First-principles data

At the DFT (r2SCAN) level, cubic AlAtBa2O6 (Fm-3m) shows a K0 of 149 GPa.
At the r2SCAN+rVV10 level, Sc2SnSe5 (C2/c) shows a cell volume per atom of 25 Å3/atom.
At the DFT (r2SCAN) level, the (001) surface of FeCo2B (Pnma) shows an electron work function of 4.6 eV.
At the r2SCAN+U level, monoclinic Cu2NiO2 (C2/c) (remark: not an altermagnet) shows a spin polarisation of the current along its most favourable direction of 0.00 %, a maximum altermagnetic spin splitting of 0.00 eV and an average altermagnetic (AM) splitting of opposite-spin bands of 0.000 eV.
According to r2SCAN+rVV10, tetragonal Bi11Fe12K4NaO38 (I-4m2) has a K0 of 97 GPa.
According to DFT (r2SCAN), orthorhombic Cs2KO6Os (Fmm2) has a formation energy per atom of -1.4 eV/atom.
At the the RPA on formation and cohesion (on r2SCAN's orbitals) level, hexagonal In4LaSr (P-6m2) (remark: from fcc In) shows a RPA-calculated E_form of -0.49 eV/atom.
According to DFT (r2SCAN), tetragonal C2La (I4/mmm) has a net magnetic moment μ of 0.0 μB per atom.
At the r2SCAN+rVV10 level, orthorhombic Co2Sb2Se5 (Pmc21) shows a cell volume per atom of 21 Å3/atom.
According to DFT (r2SCAN), Sc2O3 (P63cm) has a cell volume per atom of 12 Å3/atom. In experiments on Sc2O3 (Ia-3), the volume is 11.80 Å³/atom (diffraction).
At the r2SCAN+rVV10 level, BiMoSbSe5 (P1) shows a cell volume per atom of 27 Å3/atom.
According to DFT (r2SCAN), orthorhombic AgMoO5Sc (Pca21) has a formation energy per atom of -2.3 eV/atom.